Compound	Symmetry	Case	Method	Remark	Result	observed
LaPd₅Ag₂	I4/mmm, tetragonal	(100) surface plane, 4.2 Å thick film	AM05	doubtful: it includes the strain energy of another functional's geometry	surface formation energy 1.39 J m⁻²	-
SrMnPdAs₂	I4̄m2, tetragonal	-	LDA+SOC	-	density of states N(E) averaged over approximately E_F ± 0.2 eV 0.556 states/eV per atom; largest local magnetic moment (spin contribution) 3.040 μB; magnitude of the largest atomic orbital magnetic moment 0.026 μB	-
WRuCo₂	P4/mmm, tetragonal	neutral tungsten antisite on the ruthenium site, 32-atom supercell	DFT-r2SCAN	-	density of states N(E) averaged over approximately E_F ± 0.4 eV 0.752 states/eV per atom	-
NiPSe₃	C2/m, monoclinic	sheet, 1 ML	rVV10	not the ground state	net magnetization 0.37 μ_B/atom	-
Fe7Pt	Im-3m	neutral Fe vacancy (next to 8 Fe), 32-atom cell	PBEsol+DMFT	-	largest persistent d-electron local moment in the paramagnet 2.382 μB; largest unscreened (instantaneous) d-shell local moment 2.681 μB	-
Cs₂GeBr₆	Fm3̄m, cubic	(111) surface plane, 12.3 Å thick film	DFT-PBEsol	-	surface formation energy 0.07 J m⁻²	-
In₄Al₃Sb₇	Cm, monoclinic	neutral aluminum vacancy defect (site 1 of 3), 42-atom supercell, elemental reference states	DFT (LDA)	doubtful: it includes the strain energy of another functional's geometry	defect formation enthalpy ΔH_f 2.45 eV	-
Hf₂MoPtSi₂	Pmc2₁, orthorhombic	gallium-for-silicon substitution (site 1 of 2), 1-in-8 replacement	mBEEF	-	density of states N(E) averaged over approximately E_F ± 0.4 eV 0.610 states/eV per atom	-
Hf2ZrN	Pnna	-	DFT-PBEsol	-	density of states N(E) averaged over approximately E_F ± 0.4 eV 0.643 states/eV per atom	-
ordered Ge₀.₉₃₇₅Si₀.₀₆₂₅	P1, triclinic	neutral germanium vacancy defect (site 11 of 15), 32-atom supercell	DFT-PBEsol	-	calculated energy gap between occupied and unoccupied states 0.000 eV	-
SnTe₃	P4/mmm, tetragonal	(110) surface plane, 15.7 Å thick film	MS-PBEl	doubtful	density of states N(E) averaged over approximately E_F ± 0.2 eV 0.357 states/eV per atom	-
HfRuNiSi₂	I4̄m2, tetragonal	neutral hafnium antisite on the ruthenium site, 25-atom supercell, elemental reference states	DFT (LDA)	doubtful: it includes the strain energy of another functional's geometry	defect formation enthalpy ΔH_f 1.51 eV	-
CsSnSb	P63mc	(11-20) surface, 4.5 Å film	HSE12s	-	ionization potential 3.14 eV	-
InGa3AlSb5	P1	neutral Sb vacancy (next to 2 Ga and 2 In), 30-atom cell	DFT-PBEsol	-	mean outward relaxation of the nearest neighbours around the defect -0.317 Å; maximum host-atom displacement 1.056 Å	-
Ag₃PS₄	Pmn2₁, orthorhombic	-	DD-PBE0	-	calculated widest gap in the density of states around E_F 2.213 eV; calculated energy gap between occupied and unoccupied states 2.213 eV	optical gap 2.43 eV (at room temperature, by diffuse reflectance)
TaNb3Pd8	Immm	-	DFT-r2SCAN	-	θ_D from the mean sound velocity 286.2 K	-
CsB₃H₃	Fm3̄m, cubic	neutral boron vacancy defect, 28-atom supercell	DFT (LDA)	-	total magnetic moment per cell 1 μB; largest local magnetic moment (spin contribution) 0.161 μB	-
Zr₂NiZn₃	-	(10-10) film, thickness: approx. 9 Å, indexing: ordered cell	DFT-r2SCAN	-	net magnetization 0.29 μ_B/atom	-
Pt₆Ni₂Al	-	(001) film, film thickness ~8 Å, plane indexed on the ordered lattice, Pd replacing the outermost Pt atoms	PBEsol+SOC	-	work function 4.81 eV	-
Ba4As2Se	Fd-3m	-	DFT-r2SCAN	-	electron effective mass 0.42 m0	-
Bi2Sb4SeTe8	Cm	-	PET-OMat-S+D3(BJ) (machine-learned potential)	-	isotropic shear modulus μ (Hill approximation) 17.06 GPa; Hill-averaged Young's modulus 43.61 GPa; ν_H 0.278	-
AgAlSTe	I2₁2₁2₁, orthorhombic	-	DFT-PBEsol	doubtful	mean clamped-ion dielectric constant 7.710; orientationally averaged refractive index in the long-wavelength limit 2.777	-
Mg₂PdSn₂	I4₁/amd, tetragonal	(001) surface plane, 14.7 Å thick film	N12	-	density of states N(E) averaged over approximately E_F ± 0.2 eV 0.443 states/eV per atom	-
Zr₃GeO₈	I4̄2m, tetragonal	lithium-for-zirconium substitution (8-fold site), 1-in-6 replacement	DFT-HSE06	doubtful: it includes the strain energy of another functional's geometry	energy of substitution 13.07 eV	-